Simulation summary

We ran vdW-DF-cx on an isolated sheet of SnBa2GeTe4 and found that its calculated direct gap Eg,dir is 0.495 eV. We ran DFT-PBEsol on Ba2ZnTeO6 (space group Fm-3m) (+2% biaxial strain in the (001) plane, other dimensions held) (remark: without LO-TO splitting) and found that its ω_max(Γ) is 647 cm⁻¹. We ran rev-vdW-DF2 on TaBiBa2O6 (space group Pmm2, No. 25) and found that its theoretical density is 7.151 g cm⁻³, its average nearest-neighbor distance is 2.137 Å, its cell length a is 4.074 Å, its b-axis length is 7.987 Å, its unit cell dimension c is 5.427 Å and its mean distance between the barium site and the 6 closest atoms is 2.804 Å. We ran DFT-r2SCAN on CuInTe2 (space group P3m1) and found that its V/N is 30.2 Å3/atom. When CuInTe2 (I-42d) is measured, the volume is 29.33 Å³/atom (diffraction). When TiHfPb2O6 (space group P4/mmm, No. 123) is calculated with DFT-PBE (remark: doubtful), the electron effective mass m* is 0.76 m_e. We ran DFT-PBEsol on SiGe (space group P6_3/mmc, No. 194) and found that its B0 is 82 GPa. When NbTaLu2O8 (space group Immm, No. 71) (uniaxially strained by +2.4% along [001]) is calculated with DFT-r2SCAN, the V/N is 13.1 Å3/atom. When α-GaPO4 (+1.5% (0001) biaxial strain, out-of-plane dimension fixed) is calculated with HSE06@PBE, the calculated direct gap Eg,dir is 6.366 eV. Experimentally, unstrained GaPO4 (P3121) has a band gap of 7.1 eV.